Computed values

Formula  Symmetry  Case  Theory  Remark  Result  experiment
CaAg  Cmcm  axes a < c < b  PBEsol  -  lattice constant a 4.008 Å; lattice constant b 11.173 Å; lattice constant c 4.610 Å  a = 4.08, b = 11.48, c = 4.65 Å (diffraction, on the paper's own axes)
gas-phase reaction Hf(CH3)2Cp2 + Si(OH)(NH2)3 → Hf(OSi(NH2)3)(CH3)Cp2 + CH4  -  second reactant: a molecular model of a silanol on nitride; surface modeled: silicon nitride  PBE0-D3(BJ)//ωB97X-D3(BJ)  not checked against measurements  reaction enthalpy at 298 K -188.5 kJ/mol  -
gas-phase dissociation InMe(SH) → In(SH) + CH3  -  -  CCSD(T)//ωB97X-D3(BJ)  not checked against measurements  bond dissociation energy at 0 K 0.76 eV  -
a free-standing (110) film of 8 cation layers cut from monoclinic (P21/c) HfO2  -  with 2 H2O taken up on each face per 38 Å² cell  r²SCAN+rVV10  this method missed its lab check  surface energy (mean of both faces, relative to the crystal and free H2O at 0 K) 0.31 J/m²; energy change from the bare film (per H2O taken up, negative if favorable) -1.880 eV  -
isolated neutral Ni–Pb diatomic system  -  head-on impact, CM-frame energies, lowest electronic state obtained  scalar-relativistic Hartree-Fock  not checked against measurements; lacks spin-orbit coupling, which matters here  distance of closest approach (at 3 eV) 2.016 Å; distance of closest approach (at 10 eV) 1.715 Å; distance of closest approach (at 30 eV) 1.442 Å; distance of closest approach (at 100 eV) 1.156 Å; distance of closest approach (at 300 eV) 0.906 Å  -
α-Al2O3  -  Pt incorporated on the Al sublattice (Pt_Al), growth conditions chosen to minimise the dopant's formation energy, chemical potentials of 0 eV (Pt) and -6.62 eV (Al) referenced to the elements  r²SCAN with HSE06 band edges  not converged with the cell's size; the defect may not keep this charge in a larger cell; an unsure finite-size correction; not checked against measurements  formation energy with Fermi level at valence band top (charge +3) -2.02 eV  -
bulk Ga2O3  C2/m  etch reaction 1/2 Ga2O3(s) + 3 HCl(g) + CO(g) → GaCl3(CO)(g) + 1.5 H2O(g)  r²SCAN+rVV10  -  overall reaction energy per atom removed -0.35 eV  -
ruthenium thermal ALD on Ru(0001), precursor RuH2(PF3)4, second reactant O2, third reactant H2  -  doses: 10 Pa for 2 s then 100 Pa for 10 s then 100 Pa for 10 s, with 5 s purges  a mean-field microkinetic model on RPBE//rev-vdW-DF2 (worse than guessing on published processes)  this model missed its lab check; no growth of Ru, with solid RuO2 favoured; that may be false, as this functional puts deposition too far uphill  net Ru growth per cycle (100 °C) 0.00 atoms/nm²  -
the reaction TaCl2* → TaCl* + Cl* on Si-terminated TaSi2(10-12)  -  -  optB88-vdW//rev-vdW-DF2  this method puts whole depositions too far uphill  reaction energy (each species adsorbed separately) -0.08 eV  -
amorphous phase of In-Ga-Zn-O with 1:3:6 cation stoichiometry  -  O atom (neighbours Ga at 1.86 Å (which has 3 O), Zn at 2.02 Å (4 O), Zn at 2.10 Å (4 O), Zn at 2.16 Å (5 O); 3.2 Å from the defect) at an O vacancy (charge +1; the missing O was bonded to 1 Ga and 2 Zn; nearest metals Zn at 1.6 Å, Ga at 1.8 Å, Zn at 2.4 Å, Zn at 2.6 Å and Ga at 2.8 Å)  LAK on r²SCAN geometries  a learned potential made the glass; this form is never the stable one in HSE06  net s spin on the atom (in its PAW sphere) 0.004 electrons; net p spin on the atom (in its PAW sphere) 0.059 electrons  -
polar orthorhombic (Pca21) HfO2 with Sr on 6.25% of the cation sites and compensating vacancies on 3.12% of the O sites  -  (001) film at +2% biaxial strain, one quasi-random Hf30Sr2O62 cell  r²SCAN+rVV10  not checked against measurements  lattice constant a 5.363 Å; lattice constant b 5.122 Å; lattice constant c 5.036 Å  -
wurtzite GaN  P6_3mc  Ge incorporated on the N sublattice (Ge_N), total spin moment of 3 μB in the +2 charge state and 2 μB in the +1 charge state, with a metastable structure in the +1 charge state  HISS  this method missed its lab check  transition level above valence band (+2/+1) 1.15 eV; transition level below conduction band (+2/+1) 2.91 eV  -